First-principles data

NaGd2F7 (space group Immm)
functional: PBE
largest local moment: 6.81 μB
spontaneous magnetization: 0.00 T
E(lowest non-FM order) − E(FM): -1 meV per magnetic atom

Eu2AlF7 (space group C2/m)
functional: PBE
largest local moment: 6.72 μB
spontaneous magnetization: 1.11 T
E(lowest non-FM order) − E(FM): 0.0 meV per magnetic atom

LiNi3O4 (space group I4_122)
functional: HSE06
largest local moment: 1.68 μB
spontaneous magnetization: 0.17 T

Fe3GaTe2 (FGaT) (space group P6_3/mmc)
functional: r2SCAN+rVV10
remark: the magnetic order is undecided
largest local moment: 2.80 μB
spontaneous magnetization: 0.71 T
Fermi-level spin polarization magnitude: 16 %
E(lowest non-FM order) − E(FM): 1 meV per magnetic atom
measured: ordered moment = 1.76 μB (for Fe, 2 K, saturation magnetisation), saturation moment per atom = 0.8403 μB (single crystal, 3 K, vibrating sample magnetometry)

Ba3Gd4O9 (space group R3)
functional: r²SCAN
largest local moment: 6.83 μB
spontaneous magnetization: 0.00 T
E(lowest non-FM order) − E(FM): -2 meV per magnetic atom

B2 NbRu
functional: r²SCAN
largest local moment: 0.43 μB
spontaneous magnetization: 0.18 T
Fermi-level spin polarization magnitude: 50 %
E(lowest non-FM order) − E(FM): 17 meV per magnetic atom

Pd(BF4)F (space group P4/n)
functional: r²SCAN
largest local moment: 1.34 μB
spontaneous magnetization: 0.00 T
E(lowest non-FM order) − E(FM): -151 meV per magnetic atom

EuScO3 (space group R-3)
functional: r²SCAN
largest local moment: 5.94 μB
spontaneous magnetization: 1.04 T
E(lowest non-FM order) − E(FM): 6 meV per magnetic atom

NaFeAs2O7 (space group C2)
functional: r2SCAN+U
largest local moment: 4.05 μB
spontaneous magnetization: 0.00 T
E(lowest non-FM order) − E(FM): -18 meV per magnetic atom

Li6Ni13Si6O32 (space group C2/m)
functional: r²SCAN
remark: the magnetic order is undecided
largest local moment: 1.57 μB
spontaneous magnetization: 0.41 T
Fermi-level spin polarization magnitude: 99 %

Gd2CuAuGe2 (space group Pmc2_1)
functional: r²SCAN
largest local moment: 7.07 μB
spontaneous magnetization: 0.00 T
Fermi-level spin polarization magnitude: 30 %
E(lowest non-FM order) − E(FM): -3 meV per magnetic atom

Tl3CoCl5 (space group I4/mcm)
functional: r2SCAN+U+rVV10
largest local moment: 2.57 μB
spontaneous magnetization: 0.00 T
E(lowest non-FM order) − E(FM): -1 meV per magnetic atom

Mn2Co2Ga (space group R-3m)
functional: r²SCAN
largest local moment: 3.32 μB
spontaneous magnetization: 0.00 T
Fermi-level spin polarization magnitude: 0.0 %
E(lowest non-FM order) − E(FM): -10 meV per magnetic atom

TaOs (space group P4/mmm)
functional: r²SCAN
remark: the magnetic order is undecided
largest local moment: 0.18 μB
spontaneous magnetization: 0.07 T
Fermi-level spin polarization magnitude: 24 %
E(lowest non-FM order) − E(FM): 1.1 meV per magnetic atom

CrO2 (chromium dioxide) (space group I4/m)
functional: r2SCAN+U
largest local moment: 1.88 μB
spontaneous magnetization: 0.67 T
Fermi-level spin polarization magnitude: 100 %
E(lowest non-FM order) − E(FM): 62.4 meV per magnetic atom
measured: CrO2 (tetragonal, P42/mnm): saturation magnetisation = 0.616 T (powder, acicular recording particles)

K2MgCrF6 (space group Pmc2_1)
functional: r2SCAN+U
largest local moment: 3.09 μB
spontaneous magnetization: 0.00 T
E(lowest non-FM order) − E(FM): -3 meV per magnetic atom

AlCrO3 (space group R32)
functional: r2SCAN+U
largest local moment: 2.40 μB
spontaneous magnetization: 0.00 T
E(lowest non-FM order) − E(FM): -35 meV per magnetic atom

GdZr2Ir3Sb3 (space group Imm2)
functional: r²SCAN
largest local moment: 7.08 μB
spontaneous magnetization: 0.45 T
Fermi-level spin polarization magnitude: 23 %
E(lowest non-FM order) − E(FM): 4 meV per magnetic atom

ZnMn2F6 (space group C2/m)
functional: r²SCAN
largest local moment: 4.23 μB
spontaneous magnetization: 0.52 T
E(lowest non-FM order) − E(FM): -16 meV per magnetic atom

CsMn2PO (space group Cmcm)
functional: r2SCAN+rVV10
largest local moment: 3.64 μB
spontaneous magnetization: 0.00 T
E(lowest non-FM order) − E(FM): -456 meV per magnetic atom

Co6IrPd (space group P-6m2)
functional: r²SCAN
largest local moment: 2.03 μB
spontaneous magnetization: 1.52 T
Fermi-level spin polarization magnitude: 65 %
E(lowest non-FM order) − E(FM): 61 meV per magnetic atom

La2Co3 (space group Cmce)
functional: r²SCAN
largest local moment: 1.64 μB
spontaneous magnetization: 0.00 T
Fermi-level spin polarization magnitude: 0.0 %
E(lowest non-FM order) − E(FM): -33 meV per magnetic atom
measured: ordered moment = 0.35 μB (powder, for Co, neutron diffraction)

Fe2NiPt (space group I-4m2)
functional: PBE
largest local moment: 2.85 μB
spontaneous magnetization: 1.53 T
Fermi-level spin polarization magnitude: 63 %
E(lowest non-FM order) − E(FM): 25 meV per magnetic atom
measured: Fe2NiPt (L1_0, P4/mmm): saturation magnetisation = 1.66 T (film on MgO, nominal 25 at.% Ni, SQUID magnetometry)

La2MnPdO6 (space group R-3)
functional: r2SCAN+U
largest local moment: 3.72 μB
spontaneous magnetization: 0.00 T
E(lowest non-FM order) − E(FM): -8 meV per magnetic atom